First-principles data

PBEsol predicts that the S_N defect in Hf4C3N (Cmmm) (site fraction 1/4) has a cell length a of 6.546 Å, a lattice parameter b of 9.244 Å, a c of 3.269 Å, an average nearest-neighbor distance at the 6-coordinate dopant site of 2.448 Å and a volume change per atom of 2.684 %.
GFN1-xTB (tight binding) predicts that In2Ga2AlP4As (Cm) has a polycrystalline shear wave velocity of 2.746 km s⁻¹ and a Debye characteristic temperature from elastic data of 319.0 K.
r2SCAN predicts that the neutral V_Te defect in SnCdSeTe (R3m) (28-site supercell) has an average outward movement of the atoms coordinating the defect site of -0.154 Å and a maximum change in position of a host atom of 0.507 Å.
PBE gives the (010) surface of HfWO4 (Cmmm) (7.0 Å film) a mean nearest-neighbour distance of 1.980 Å, a distance between the top and bottom atomic planes of the slab of 6.324 Å and a minimum interatomic distance of 1.908 Å.
mBJ predicts that the neutral V_As defect (site 5 of 5) in InAl5PAs5 (Cm) (36-site supercell) has a total spin magnetic moment of the cell of 1 Bohr magnetons and a highest spin moment of any atom of 0.075 Bohr magnetons.
PBE gives the Al_Hg defect in HgZnSTe (R3m) (site fraction 1/7) a substitutional energy of -1.14 eV.
r2SCAN predicts that the Br_S defect (site 2 of 2) in dipotassium disulfide (P-62m) (with 16.7% bromine) (remark: doubtful) has a total spin magnetic moment of the cell of 0.500 Bohr magnetons and a highest spin moment of any atom of 0.220 Bohr magnetons.
HSE06@PBE gives the (001) facet of γ-lithium aluminate (thickness t = 4.7 Å) an ionization potential (IP) of 7.35 eV.
WC gives Ta substituting for Ru in marcasite-type RuTe2 (Pnnm) (1 in 8) (remark: doubtful: it includes the strain energy of another functional's geometry) a substitutional energy of 1.29 eV.
PBE gives the gallium indium nitride Ga3InN4 (Cm) a cell length a of 12.20 Å, a lattice parameter b of 3.302 Å, a c of 5.742 Å, a crystal density of 6.170 g/cm3, a mean nearest-neighbour distance of 1.990 Å and a lattice parameter β (conventional cell) of 117.8 degrees.
PBE+D3 predicts that the (110) facet of silicon diselenide (I-42d) (thickness t = 12.1 Å) has an ionization potential (IP) of 6.02 eV.
PBEsol gives the (11-20) surface of Y2ScAlO6 (R-3) (8.2 Å film) a surface energy σ of 1.23 J/m^2.
PBE predicts that RuPt2RhNi2 intermetallic (C2) (remark: doubtful: it includes the strain energy of another functional's geometry) has a heat of formation of 0.05 eV atom⁻¹.
PBEsol predicts that the neutral Pb_S defect (site 1 of 3) in lead tin sulfide Pb3Sn2S5 (C2/m) (30-atom supercell, elemental reference states) (remark: doubtful) has an E_f of 2.46 eV.
PBEsol gives the (11-20) facet of CdHgSSe (P3m1) (thickness t = 8.5 Å) a surface energy σ of 0.24 J/m^2.
PBEsol predicts that the (001) facet of RhNi2Al3 intermetallic (C2/m) (thickness t = 18.7 Å) has a workfunction of 4.85 eV.
PBEsol gives the lithium tantalum niobium oxide Li2TaNbO6 (R3) a one-third of the trace of the high-frequency dielectric tensor of 5.380, a mean long-wavelength refractive index of 2.319 and a birefringence Δn (n_e − n_o) of 0.004.
PBEsol gives the (110) surface of zinc-blende InSb (F-43m) (6.9 Å film) an ionization potential (IP) of 4.60 eV. Experiment gives the (110) surface of InSb (F-43m) an ionisation energy of 4.84 eV (single crystal, (110) face, 1x1 surface).
PBE gives the (110) facet of scandium aluminum nitride Sc2AlN3 (I4/mmm) (thickness t = 8.8 Å) an electron affinity (EA) of 2.83 eV.
PBEsol gives the (11-20) surface of NiAs-type NiBi (P63/mmc) (6.2 Å film) a mean nearest-neighbour distance of 2.614 Å, a distance between the top and bottom atomic planes of the slab of 4.160 Å and a minimum interatomic distance of 2.580 Å.
PBEsol gives the silver copper gallium oxide AgCuGa2O4 (P-6m2) a theoretical VBM–CBM gap of 0.43 eV.
PBE+D3(BJ) gives a sheet of WMoS4 (Cm) (2 layers) a cleavage energy of 0.57 J/m^2.
PBE0+D3(BJ)-ATM gives the vanadium hafnium niobium oxide VHf2NbO8 (I-4) a highest spin moment of any atom of 1.520 Bohr magnetons.
MACE-MPA-0+D3(BJ) (machine-learned potential) gives the neutral V_Na defect (site 2 of 2) in sodium tantalum niobium oxide Na2TaNbO6 (R3) (40-atom supercell, elemental reference states) an E_f of 3.84 eV.
PBEsol predicts that ilmenite CdTiO3 (R-3) has a theoretical E_g (direct) of 3.135 eV. As measured, CdTiO3 (R-3) has a band gap of 3.98 eV (film, 125.07 nm, UV-Vis transmission).
GW (G0W0@PBE) gives barium disulfide (C2/c) a theoretical VBM–CBM gap of 3.23 eV. When BaS2 (C2/c) is measured, the band gap is 2.72 eV (nanostructure, diffuse reflectance).
PBE predicts that the (10-11) facet of rhombohedral antimony (R-3m) (thickness t = 10.8 Å) has a mean nearest-neighbour distance of 2.966 Å, a distance between the top and bottom atomic planes of the slab of 8.956 Å and a minimum interatomic distance of 2.960 Å.
r2SCAN gives the neutral O_i defect in tin silicide Sn3Si4 (Cm) (42-site supercell) a maximum change in position of a host atom of 0.397 Å.
rigid-ion Morse (force field) gives MgZnO2 (P4/mmm) an atomic volume of 9.3 A^3/atom.
SCAN predicts that the (110) facet of cubic gallium arsenide (thickness t = 4.0 Å) has an electron affinity (EA) of 3.64 eV. As measured, it has an electron affinity of 4.07 eV (single crystal, (110) face, photoelectric threshold minus gap).
PBE+D3(BJ) predicts that the (11-20) surface of ZnHgTe2 (R3m) (11.3 Å film) has an ionization potential (IP) of 5.02 eV.
r2SCAN gives the Pb_In defect in In4Sb3As (P-43m) (site fraction 1/16) (remark: doubtful) a substitutional energy of 0.90 eV.